DFT results

When the indium aluminum antimonide InAl2Sb3 (space group P3m1, no. 156) (at 4.5 gigapascals) is calculated with HSE06@PBE, the calculated smallest direct gap is 1.640 eV.

When the Ag-Cu-Al compound Ag2CuAl9 (space group P4/mmm, no. 123) (+1.6% equibiaxial strain in (001)) is calculated with PET-OMat-S (machine-learned potential), the volume is 16.5 Å³/atom.

We ran PBE+D3(BJ) on In3GaSe3S (space group P3m1) (-3% biaxial strain in the (0001) plane) and found that its calculated band gap is 0.98 eV.

When Cd2STe (space group P4/mmm, no. 123) is calculated with GGA-PBE, the density of states within about 0.2 eV of the Fermi level is 0.221 states/eV per atom and the mean Fermi velocity is 4.937 10⁵ m/s.

When CdZnTe2 (space group P3m1) (at 1.5 GPa) is calculated with HSE06@PBE, the calculated smallest direct gap is 1.674 eV.

We ran SCAN on the molybdenum rhenium sulfide MoReS4 (space group P-6m2, no. 187) (remark: doubtful: it includes the strain energy of another functional's geometry) and found that its formation energy is -0.62 eV/atom.

We ran revTPSS on the Ni-Mg-Zn compound NiMgZn2 (space group P4/mmm, no. 123) and found that its density of states within about 0.2 eV of the Fermi level is 0.405 states/eV per atom.

We ran GGA-PBEsol on the yttrium tantalum oxide Y3TaO7 (space group C222_1, no. 20) and found that its electron effective mass is 1.12 m_e.

When the hafnium titanium nitride Hf3TiN4 (space group Pm-3m, no. 221) is calculated with GGA-PBEsol, the density of states within about 0.2 eV of the Fermi level is 0.377 states/eV per atom.

We ran MACE-MPA-0 (machine-learned potential) on PtAu (space group R-3m) and found that its bulk modulus is 200 GPa.

When InGaNSb (space group P2221) is calculated with PW91, the density of states within about 0.2 eV of the Fermi level is 0.382 states/eV per atom.

When the zirconium platinum sulfide ZrPtS4 (space group P2/m, no. 10) is calculated with WC, the calculated smallest direct gap is 0.781 eV.

When the strontium indium arsenide SrIn2As2 (space group P6_3/mmc, no. 194) is calculated with r²SCAN, the lattice constant a is 4.258 Å, the lattice constant c is 18.20 Å, the density is 5.426 g/cm³, the mean distance to the nearest neighbour is 2.810 Å, the shortest distance from In to its first shell of neighbours is 2.722 Å and the longest distance from In to its first shell of neighbours is 2.794 Å. In experiments on it, a = 4.222, c = 18.11 Å (hexagonal EuIn2P2 type, single crystal, 200 K, single-crystal X-ray diffraction).

We ran GGA-PBEsol on the iridium molybdenum oxide IrMoO5 (space group Amm2, no. 38) (+1.6% (001) biaxial strain, out-of-plane dimension fixed) and found that its density of states within about 0.2 eV of the Fermi level is 0.296 states/eV per atom and its mean in-plane stress, positive in tension is 8.813 GPa.

When Ge9Si (space group I-4m2, no. 119) is calculated with PET-OMAD-S (machine-learned potential), the shear modulus (Hill average) is 41.21 GPa, the Young's modulus (Hill average) is 102.6 GPa, the elastic constant C11 is 128.1 GPa, the elastic constant C12 is 26.42 GPa, the elastic constant C13 is 46.89 GPa and the elastic constant C33 is 105.4 GPa.

When the niobium tungsten sulfide NbWS4 (space group P-6m2, no. 187) (+1% equibiaxial strain in (0001)) is calculated with GFN1-xTB (tight binding), the volume is 17.1 Å³/atom.

We ran GGA-PBE on WMoSe2Te2 (space group P-6m2) (-1.2% biaxial strain in the (0001) plane) (remark: doubtful: it includes the strain energy of another functional's geometry) and found that its energy relative to the unstrained cell is 21.37 meV/atom.

When the indium gallium telluride InGa7Te8 (space group P3m1, no. 156) (keeping the InGa7Se8 lattice) is calculated with PBE+D3(BJ), the mean distance to the nearest neighbour is 2.506 Å and the mean distance from the Te site to its 3 nearest neighbours is 2.606 Å.

When Ga2NP (space group P3m1, no. 156) is calculated with GGA-PBEsol, the lattice constant a is 3.503 Å, the lattice constant c is 5.841 Å, the density is 4.935 g/cm³, the mean distance to the nearest neighbour is 2.064 Å, the shortest distance from P to its first shell of neighbours is 2.252 Å and the longest distance from P to its first shell of neighbours is 2.355 Å.

When WNb4C2N3 (space group P-6m2, no. 187) is calculated with MACE-MPA-0 (machine-learned potential), the lowest optical phonon at the zone centre (negative if imaginary) is 71.16 cm⁻¹.

We ran GGA-PBE on the lead cadmium telluride PbCdTe2 (space group R3m, no. 160) and found that its volume is 42.1 Å³/atom.

We ran GGA-PBEsol on Ca4As2S (space group P3m1) and found that its volume is 35.3 Å³/atom.

We ran PW91 on the gallium aluminum arsenide Ga2AlAs3 (space group I-4m2, no. 119) and found that its calculated band gap is 0.63 eV.

We ran GGA-PBEsol on the barium titanium tantalum oxide Ba2TiTaO6 (space group P4/mmm, no. 123) (-3% equibiaxial strain in (110)) and found that its lattice constant a is 5.690 Å, its lattice constant c is 3.923 Å, its density is 7.848 g/cm³, its mean distance to the nearest neighbour is 2.136 Å, its shortest distance from O to its first shell of neighbours is 1.951 Å and its longest distance from O to its first shell of neighbours is 2.088 Å.

When alpha-quartz silica is calculated with GGA-PBEsol (remark: doubtful: the cell is unstable against strain in DFT), the bulk modulus is 30 GPa. Measurements on it find a bulk modulus of 36.5 GPa (quartz, isotropic polycrystalline average).

When beta-AuTi3 (+2% equibiaxial strain in (001)) is calculated with PET-MAD-S 1.6 (machine-learned potential), the volume is 17.0 Å³/atom. As measured, unstrained AuTi3 (Pm-3n) has a volume of 16.54 Å³/atom (diffraction).

When AlB3N4 (space group Imm2, no. 44) is calculated with r²SCAN (remark: doubtful), the hole mass (harmonic mean over directions) is 1.142 m_e.

We ran r²SCAN on rutile palladium dioxide and found that its density of states within about 0.2 eV of the Fermi level is 0.598 states/eV per atom.

We ran TPSS on LiNa7B4O10 (space group P1, no. 1) and found that its calculated band gap is 4.05 eV.

When MnS (manganese sulfide) (space group Fm-3m, no. 225) is calculated with GGA-PBEsol (remark: not the ground state; without LO-TO splitting), the highest zone-center phonon is 261 cm-1. Experimentally, MnS (Fm-3m) has a highest zone-centre phonon of 185 cm⁻¹ (rock salt, infrared reflectance).

We ran Stillinger-Weber (force field) on Cd2ZnTe3 (space group Cm) (remark: without LO-TO splitting) and found that its highest zone-center phonon is 259 cm-1.

When Zr2Hf3O4N (space group R3m, no. 160) is calculated with vdW-DF (remark: doubtful: it includes the strain energy of another functional's geometry), the formation energy is -2.14 eV/atom.